| crystal | space group | system | method | remark | result | measured |
|---|---|---|---|---|---|---|
| Ta2VC2 | - | (11-20) slab, approximately 9 Å thick, indexed in the ordered unit cell, with Ti on the outermost Ta sites | DFT (PBEsol) | - | electron work function 3.33 eV | - |
| anti-CdCl2-type diyttrium carbide | - | - | optB86b-vdW | doubtful: it includes the strain energy of another functional's geometry | enthalpy of formation -0.38 eV/atom | - |
| Zr2WTiTe8 | P-1 | Ta substituting for Zr, 1 in 6 | hybrid DFT (HSE06) | doubtful: it includes the strain energy of another functional's geometry | substitution energy 1.33 eV | - |
| Cr3Si-type Mo3Sn | - | Y_Sn defect, 1 out of 8 | hybrid DFT (HSE06) | - | density of electronic states g(E) within roughly 0.4 eV on either side of the Fermi level 0.458 states/eV per atom | - |
| TiMnO4 | Cccm, no. 66 | V_O^{0} defect (next to 1 Mn and 2 Ti), calculated in a cell of 36 atoms | HISS | - | theoretical gap between the highest occupied and lowest unoccupied levels 2.249 eV; net spin magnetic moment per cell 18 Bohr magnetons; maximum local spin moment 3.360 Bohr magnetons | - |
| MnFePdNi | P3m1 | - | MACE-MPA-0 (machine-learned potential) | - | elastic stiffness constant C44 50.45 GPa; ν_H 0.299 | - |
| Mg2Cd5STe6 | Cm | neutral Mg-on-Cd antisite (site 1 of 5), 28-atom cell, from the pure elements | hybrid DFT (HSE06) | doubtful: it includes the strain energy of another functional's geometry | formation energy -1.13 eV | - |
| MnNi3Ga | C2/c, no. 15 | - | PET-OMat-S (machine-learned potential) | without LO-TO splitting | highest-frequency Γ mode without LO–TO splitting 294 cm⁻¹ | - |
| Si5C | P-3m1, no. 164 | V_C^{0} defect, calculated in a cell of 36 atoms | hybrid DFT (HSE06) | - | density of electronic states g(E) within roughly 0.4 eV on either side of the Fermi level 0.101 states/eV per atom | - |
| Fr2ThI6 | P-3m1 | (10-10) surface, 14.5 Å film | DFT (PBEsol) | - | surface energy 0.07 J/m^2 | - |
| AgCu7 | P2/m, no. 10 | V_Cu^{0} defect (site 1 of 5), calculated in a cell of 32 atoms | DFT (r2SCAN) | - | average displacement of first-nearest-neighbor atoms away from the defect site -0.023 Å; greatest distance moved by any host atom 0.049 Å | - |
| AlB2-type MgB2 | P6/mmm | Sc substituting for Mg, 1 in 24 | SevenNet-l3i5 (machine-learned potential) | - | substitution energy -2.11 eV | - |
| Ca2SiTe2Se2 | Cmmm, no. 65 | - | mBEEF | - | theoretical band-gap energy 0.00 eV | - |
| Bi2Sb2S3Te3 | Pm, no. 6 | - | rev-vdW-DF2 | - | theoretical band-gap energy 0.16 eV | - |
| SrMoNiP2 | I-4m2 | neutral Sr vacancy, 25-atom cell | rev-vdW-DF2 | - | density of electronic states g(E) within roughly 0.4 eV on either side of the Fermi level 0.535 states/eV per atom | - |
| Cd4ZnS3Se2 | Cm, no. 8 | (010)-oriented surface, 4.1 Å thick layer | DFT (PBEsol) | - | surface energy 0.32 J/m^2 | - |
| orthorhombic cadmium orthostannate | - | Ge_Cd defect, 12.5% Ge substitution | hybrid DFT (HSE06) | - | theoretical largest energy gap near the Fermi level 1.353 eV; theoretical gap between the highest occupied and lowest unoccupied levels 1.353 eV | - |
| Fr2AgInCl6 | Fm-3m | O substituting for Cl, 1 in 24 | DFT (r2SCAN) | - | net spin magnetic moment per cell 1 Bohr magnetons; maximum local spin moment 0.543 Bohr magnetons | - |
| Ba2Cu2HfS5 | C2/m | neutral S vacancy (next to 1 Cu), 30-atom cell, from the pure elements | DFT (r2SCAN) | - | formation energy 3.91 eV | - |
| Cs5Hg19 | I4/m | In substituting for Hg (4-fold site), 1 in 19 | r2SCAN+SOC | doubtful: it includes the strain energy of another functional's geometry | substitution energy 0.38 eV | - |
| Au3SnBi3 | R-3, no. 148 | (10-11)-oriented surface, 13.6 Å thick layer | MS-B86bl | doubtful: it includes the strain energy of another functional's geometry | surface energy 0.27 J/m^2 | - |
| Sr6IrRh | Amm2 | neutral Sr vacancy (site 1 of 4), 24-atom cell | hybrid DFT (HSE06) | - | density of electronic states g(E) within roughly 0.4 eV on either side of the Fermi level 0.511 states/eV per atom | - |
| LaVO4 (lanthanum vanadate) | P2_1/c, no. 14 | P_V defect, 12.5% P substitution | hybrid DFT (HSE06) | - | theoretical largest energy gap near the Fermi level 5.252 eV; theoretical gap between the highest occupied and lowest unoccupied levels 5.252 eV | undoped LaVO4 (monoclinic monazite, P21/c): band gap 3.4 eV (powder, 300 K, diffuse reflectance) |
| YbIn3 | - | (111) slab, approximately 8 Å thick | DFT (r2SCAN) | doubtful | density of electronic states g(E) within roughly 0.2 eV on either side of the Fermi level 1.211 states/eV per atom | - |